{"formula": "cubic diamond (carbon)", "case": "under uniaxial strain of -0.8% in the [001] direction", "xc": "PBE0", "theoretical minimum direct energy gap [eV]": 7.601, "measured": "unstrained C (diamond, Fd-3m): smallest direct gap 7.5 eV (approximate)"}
{"formula": "Rh2P (dirhodium phosphide)", "sg": "Fm-3m, no. 225", "xc": "r2SCAN", "EPC constant λ": 0.182, "average distance an electron travels between collisions at 300 K [nm]": 24.82}
{"formula": "vacancy-ordered double perovskite cesium hexachlorotungstate(IV)", "xc": "PBEsol", "remark": "without LO-TO splitting", "top zone-centre optical mode [cm^-1]": 341, "measured": "highest zone-centre phonon 345 cm⁻¹ (powder, Raman)"}
{"formula": "rock-salt yttrium monosulfide", "xc": "PBEsol", "remark": "without LO-TO splitting", "top zone-centre optical mode [cm^-1]": 300}
{"formula": "tetragonal platinum monosulfide", "xc": "PBEsol", "remark": "without LO-TO splitting", "top zone-centre optical mode [cm^-1]": 478}
{"formula": "SrCd", "sg": "Pm-3m", "xc": "PBE+SOC", "formation enthalpy [eV atom⁻¹]": -0.36}
{"formula": "rock-salt zirconium mononitride", "sg": "Fm-3m, no. 225", "case": "biaxially strained by -2.25% in the (001) plane, cell otherwise fixed", "xc": "PBEsol", "electron-phonon resistivity at 300 K [μΩ·cm]": 9.4, "measured": "unstrained ZrN (NaCl type, Fm-3m): resistivity 13.6 μΩ cm (298 K)"}
{"formula": "Zr2Ag", "sg": "I4/mmm", "case": "+1.5% biaxial strain in the (001) plane", "xc": "EAM (force field)", "remark": "doubtful: it relaxed to a cell whose proportions differ from the given one's by over 8%", "softest optical mode frequency at q = 0 (negative if unstable) [cm^-1]": 146.1}
{"formula": "HfWCN", "sg": "P3m1, no. 156", "xc": "PBEsol", "remark": "doubtful", "c-axis unscreened plasma energy [eV]": 1.378, "ρλ along the c-axis [10⁻¹⁶ Ω m²]": 113.7}
{"formula": "LaIrSi3", "sg": "I4mm, no. 107", "case": "under biaxial strain of -2% in the (001) plane", "xc": "PW91", "density of states N(E) averaged over approximately E_F ± 0.2 eV [states/eV per atom]": 0.310, "elastic strain energy [meV per atom]": 10.08, "mean in-plane stress (negative in compression) [GPa]": -4.583}
{"formula": "TiHfC2", "sg": "P4/mmm, no. 123", "xc": "PBEsol", "density of states N(E) averaged over approximately E_F ± 0.2 eV [states/eV per atom]": 0.151, "average Fermi velocity [10⁵ m/s]": 5.286, "G_VRH [GPa]": 186.7, "Young's modulus E in the Hill approximation [GPa]": 450.2, "stiffness matrix element C11 [GPa]": 495.9, "stiffness matrix element C12 [GPa]": 159.2}
{"formula": "ScGaN2", "sg": "R-3m, no. 166", "xc": "LDA", "volume [Å³/atom]": 10.1}
{"formula": "HfTiC", "sg": "R3m, no. 160", "xc": "r2SCAN", "formation enthalpy [eV atom⁻¹]": -0.76}
{"formula": "shandite-type Ni3Sn2S2", "sg": "R-3m, no. 166", "case": "under uniaxial strain of +2.4% in the [0001] direction, other dimensions fixed", "xc": "LDA", "density of states N(E) averaged over approximately E_F ± 0.2 eV [states/eV per atom]": 0.547, "elastic strain energy [meV per atom]": 5.229, "axial stress under uniaxial loading (tensile positive) [GPa]": 4.062}
{"formula": "CoNiAl2", "sg": "P4/mmm, no. 123", "xc": "PBE", "remark": "doubtful: it includes the strain energy of another functional's geometry", "excess enthalpy over a mechanical mixture of Pm-3m NiAl and Pm-3m CoAl [meV per atom]": 17.79}
{"formula": "ScY2AlN4", "sg": "Cmmm, no. 65", "xc": "PBE0", "theoretical minimum direct energy gap [eV]": 2.156}
{"formula": "nickeline (nickel arsenide)", "xc": "LDA", "softest optical mode frequency at q = 0 (negative if unstable) [cm^-1]": 121.6}
{"formula": "ilmenite-type cadmium metagermanate", "xc": "PET-OMat-S (machine-learned potential)", "volume [Å³/atom]": 11.9, "measured": "CdGeO3 (C2/c): volume 12.98 Å³/atom (diffraction)"}
{"formula": "Ti2AlC MAX phase", "sg": "P6_3/mmc, no. 194", "case": "under biaxial strain of +1% in the (0001) plane", "xc": "LDA", "volume [Å³/atom]": 13.5}
{"formula": "ScCuSn", "sg": "F-43m", "xc": "PBEsol", "density of states N(E) averaged over approximately E_F ± 0.2 eV [states/eV per atom]": 0.171, "average Fermi velocity [10⁵ m/s]": 3.941, "G_VRH [GPa]": 58.07, "Young's modulus E in the Hill approximation [GPa]": 144.7, "stiffness matrix element C11 [GPa]": 169.8, "stiffness matrix element C12 [GPa]": 57.52}
{"formula": "Mg3NF3", "sg": "Pm-3m, no. 221", "xc": "PBE", "volume [Å³/atom]": 11.3, "measured": "volume 10.71 Å³/atom (diffraction)"}
{"formula": "Ti3AlGe", "sg": "Pm-3m", "xc": "PBE", "density of states N(E) averaged over approximately E_F ± 0.2 eV [states/eV per atom]": 0.961, "G_VRH [GPa]": 39.23, "Young's modulus E in the Hill approximation [GPa]": 102.8, "stiffness matrix element C11 [GPa]": 254.4, "stiffness matrix element C12 [GPa]": 8.56, "stiffness matrix element C44 [GPa]": 13.61}
{"formula": "cubic BaF2", "sg": "Fm-3m", "case": "at 12 GPa", "xc": "HSE06@PBE", "theoretical band gap [eV]": 9.49, "measured": "BaF2 (Fm-3m) at ambient pressure: band gap 10.5 eV"}
{"formula": "white tin (tin)", "case": "3 GPa", "xc": "LDA+SOC", "density of states N(E) averaged over approximately E_F ± 0.2 eV [states/eV per atom]": 0.426, "average Fermi velocity [10⁵ m/s]": 13.32}